DFT results

SnSiC2 [P-4m2]; PBEsol (remark: without LO-TO splitting); ω_max(Γ) 706 cm-1
SnGeC14 [Amm2]; PBE; average electron effective mass 0.52 mₑ
WRuO4 [P-421m]; PET-MAD-S 1.6 (machine-learned potential); single-crystal elastic constant C44 97.85 GPa; Poisson's ratio (Hill) 0.319; aggregate compressional wave velocity VP 6.460 km/s; transverse acoustic velocity vT in polycrystalline form 3.330 km/s; Debye temperature from elastic wave velocities 500.9 K
rocksalt zinc monoxide, rock-salt (B1) input geometry; PBE; total energy with respect to the P42/mmc structure -164.5 meV/atom
VF2 (vanadium difluoride) [P4_2/mnm, tetragonal], (001) biaxial strain, ε∥ = +1%, ε⊥ = 0; PBEsol; average nearest-neighbour interatomic distance 2.073 Å; minimum first-shell distance around V 2.073 Å; largest V–ligand distance in the first coordination shell 2.085 Å
WHfS4 [P-3m1, trigonal]; PBE+D3(BJ); volume per atom 19 Å³/atom
ZrTi3Si4 [Pmmm]; PET-MAD-S 1.6 (machine-learned potential); softest optical mode frequency at q = 0 (negative if unstable) -108.9 cm-1
InAlO3 [R32, rhombohedral], [0001] axis strained uniaxially by +2.25%; PBEsol; unit-cell parameter a 5.166 Å; unit-cell parameter c 13.91 Å; ρ 5.880 g/cc; average nearest-neighbour interatomic distance 1.981 Å; minimum first-shell distance around Al 1.930 Å; largest Al–ligand distance in the first coordination shell 1.996 Å
Bi2Sb4Se6Te3, freestanding sheet; PBE; ΔHf -0.2 eV/atom
As8S9 [R-3m]; PBE+D3(BJ); volume per atom 20 Å³/atom; vs measured: As8S9 (P2/c): volume 25.21 Å³/atom (diffraction)
Cu7Ni [Fm-3m, cubic]; EAM (force field); aggregate compressional wave velocity VP 4.841 km/s; transverse acoustic velocity vT in polycrystalline form 2.469 km/s; Debye temperature from elastic wave velocities 362.6 K
Ru2PtNi [P4mm, tetragonal], under biaxial strain of -2.4% in the (001) plane; MACE-MPA-0 (machine-learned potential); volume per atom 13 Å³/atom
ZrTaWSi6 [P2, monoclinic], [010] axis strained uniaxially by +1.5%; PBEsol; volume per atom 15 Å³/atom
Zr2RuNb2N5 [R3m]; PET-OMAD-S (machine-learned potential); ΔHf -1.2 eV/atom
Ru2CO [P-6m2, hexagonal]; r2SCAN+rVV10; mean density of states in a window of roughly ±0.2 eV centred on EF 0.817 states/eV per atom
ScTiGa2O6 [R3, rhombohedral], with the lattice vectors of ScAlGa2O6; PBE; magnetic moment 0.1 μ_B/atom
Ag6GaBi [Pmm2]; PBE; largest Ga–ligand distance in the first coordination shell 3.164 Å
Sb2Se2Te, freestanding sheet; PBE (remark: doubtful: it includes the strain energy of another functional's geometry); ΔHf -0.2 eV/atom
VO2 [I4/mmm], -0.5% biaxial strain in the (100) plane; r2SCAN; magnetic moment 0.3 μ_B/atom
B2NP [P3m1, trigonal]; LDA; volume per atom 9 Å³/atom
orthorhombic potassium metaniobate, relaxed from orthorhombic Amm2; PBE; total energy with respect to the R3m structure 0.07 meV/atom
LiScO2 (lithium scandium oxide) [P6_3/mmc, hexagonal]; LDA; ΔHf -3.2 eV/atom
CoNi2 [P-3m1, trigonal], [1-100], [0001] shear strain component = +6.75%; PET-OMat-S (machine-learned potential); strain energy Es 11.53 meV/atom; shear component of the stress tensor 4.802 GPa
Zr2GeO6 [Immm], on the lattice of Zr2NbO6; PBE; calculated energy gap 0.5 eV